DFT results

According to GFN1-xTB (tight binding), GeSi2 (space group P3m1) (biaxial ε∥ = -2.4%, (11-20) plane) (remark: without LO-TO splitting) has a top zone-centre optical mode of 463 1/cm.
At the bond-order (force field) level, cadmoselite (cadmium selenide) (+1.5% shear deformation between [11-20] and [1-100]) (remark: without LO-TO splitting) shows a top zone-centre optical mode of 229 1/cm.
At the LDA level, InBN2 (space group P-4m2) (remark: without LO-TO splitting) shows a top zone-centre optical mode of 897 1/cm.
According to vdW-DF-cx, KTlAl2H8 (space group Cmmm) (remark: without LO-TO splitting) has a top zone-centre optical mode of 1786 1/cm.
At the PBE level, cubic barium zirconate ([111] axis strained by +1%, remaining dimensions unchanged) (remark: without LO-TO splitting) shows a top zone-centre optical mode of 462 1/cm. In experiments on unstrained BaZrO3 (cubic perovskite, Pm-3m), the highest zone-centre phonon is 516 cm⁻¹ (single crystal, infrared reflectivity with Kramers-Kronig analysis).
At the SevenNet-l3i5 (machine-learned potential) level, InBSb2 (space group R3m) (remark: without LO-TO splitting) shows a top zone-centre optical mode of 349 1/cm.
At the PBE+D3(BJ) level, β-gallium selenide (biaxial ε∥ = +2.4%, (0001) plane) (remark: without LO-TO splitting) shows a top zone-centre optical mode of 294 1/cm. In the lab, unstrained GaSe (hexagonal layered (beta), P63/mmc) shows a highest zone-centre phonon of 306.4 cm⁻¹ (single crystal, Raman scattering).
At the PET-MAD-S 1.6 (machine-learned potential) level, cubic rubidium cadmium fluoride (space group Pm-3m) (remark: without LO-TO splitting) shows a top zone-centre optical mode of 429 1/cm.
At the PBE level, Ta2MoOs (space group Fm-3m) (biaxial ε∥ = +1.5%, (001) plane) (remark: without LO-TO splitting) shows a top zone-centre optical mode of 227 1/cm.
At the Tersoff (force field) level, wurtzite GaN (space group P63mc) (at 10 GPa) (remark: without LO-TO splitting) shows a top zone-centre optical mode of 839 1/cm. Experiment gives GaN (P63mc) at ambient pressure a highest zone-centre phonon of 692 cm⁻¹ (300 K, inelastic x-ray scattering).
At the r²SCAN level, 2H-CuAlO2 (space group P63/mmc) (-1.2% biaxial strain in the (0001) plane) (remark: without LO-TO splitting) shows a top zone-centre optical mode of 878 1/cm. Experimentally, unstrained CuAlO2 (delafossite 3R, R-3m) has a highest zone-centre phonon of 773 cm⁻¹ (powder, 300 K, Raman spectroscopy).
At the Tersoff (force field) level, GeSi7 (space group P-4m2) (-3% biaxial strain in the (001) plane, other dimensions held) (remark: without LO-TO splitting) shows a top zone-centre optical mode of 573 1/cm.
At the GFN1-xTB (tight binding) level, In6GaAlP8 (space group Pm) (remark: without LO-TO splitting) shows a top zone-centre optical mode of 378 1/cm.
According to PBEsol+D3, orthorhombic silicon diselenide (biaxial ε∥ = +0.75%, (001) plane) (remark: doubtful: it relaxed to a cell whose proportions differ from the given one's by over 8%; without LO-TO splitting) has a top zone-centre optical mode of 508 1/cm. When unstrained SiSe2 (bulk chain structure of edge-sharing tetrahedra, Ibam) is measured, the highest zone-centre phonon is 515 cm⁻¹ (Raman).
According to PBEsol, Sr2HfZrO6 (space group Amm2) (remark: without LO-TO splitting) has a top zone-centre optical mode of 788 1/cm.
At the PBEsol level, CsRbSnI6 (space group F-43m) (remark: without LO-TO splitting) shows a top zone-centre optical mode of 159 1/cm.
According to PBEsol, NaCO2 (space group P21/c) (-0.5% uniaxial strain along [010]) (remark: without LO-TO splitting) has a top zone-centre optical mode of 1642 1/cm. As measured, unstrained NaCO2 (P21/c) has a highest zone-centre phonon of 1643 cm⁻¹ (Raman microprobe).
At the PBE+D3(BJ) level, a 2D slab of GeSSe (in-plane εxx = εyy = -2%) (remark: without LO-TO splitting) shows a top zone-centre optical mode of 361 1/cm.
At the LDA level, a sheet of HfSSe (+2.25% biaxial strain in its plane) (remark: without LO-TO splitting) shows a top zone-centre optical mode of 299 1/cm.
At the SCAN level, IrSi (space group Pm-3m) (on the lattice of CoSi) (remark: without LO-TO splitting) shows a top zone-centre optical mode of 402 1/cm.
According to PBEsol, ordered In0.5Ga0.5P (space group P3m1) (biaxial ε∥ = +0.8%, (0001) plane) (remark: without LO-TO splitting) has a top zone-centre optical mode of 349 1/cm. In experiments on unstrained In0.5Ga0.5P (alloy, F-43m), the highest zone-centre phonon is 372 cm⁻¹ (infrared transmission).
According to PBE+D3(BJ), arsenic triselenide (space group C2/m) (remark: without LO-TO splitting) has a top zone-centre optical mode of 241 1/cm.
According to PET-OMAD-S (machine-learned potential), 3C-silicon carbide (space group F-43m) ([001] axis strained uniaxially by -1%) (remark: without LO-TO splitting) has a top zone-centre optical mode of 788 1/cm. In the lab, unstrained SiC (3C (zinc blende), F-43m) shows a highest zone-centre phonon of 797.5 cm⁻¹ (292 K, FTIR reflectance).
According to MACE-MPA-0 (machine-learned potential), ScAl3O6 (space group R3) (remark: without LO-TO splitting) has a top zone-centre optical mode of 704 1/cm.
At the PET-MAD-S 1.6+D3(BJ) (machine-learned potential) level, InB7N4P4 (space group Pmm2) (remark: without LO-TO splitting) shows a top zone-centre optical mode of 1266 1/cm.
According to PET-OMAD-S (machine-learned potential), Sc3In2GaN6 (space group C2/m) (remark: without LO-TO splitting) has a top zone-centre optical mode of 586 1/cm.
According to PBE, YSc4AlN6 (space group C2) (remark: without LO-TO splitting) has a top zone-centre optical mode of 641 1/cm.
At the LDA level, a 2D slab of SnBi2Te4 (remark: without LO-TO splitting) shows a top zone-centre optical mode of 148 1/cm.
According to MACE-MPA-0 (machine-learned potential), ordered Ta0.5Nb0.5Co3 (space group P4/mmm) (remark: without LO-TO splitting) has a top zone-centre optical mode of 257 1/cm.
According to r²SCAN, GeSiC2 (space group P3m1) (+3.6% biaxial strain in the (11-20) plane) (remark: without LO-TO splitting) has a top zone-centre optical mode of 734 1/cm.
At the PET-OMat-S (machine-learned potential) level, TiCrC2 (space group R-3m) ([0001] axis strained uniaxially by -3.6%) (remark: without LO-TO splitting) shows a top zone-centre optical mode of 700 1/cm.
According to WC, ferroselite (iron diselenide) (biaxial ε∥ = +2%, (010) plane) (remark: without LO-TO splitting) has a top zone-centre optical mode of 310 1/cm.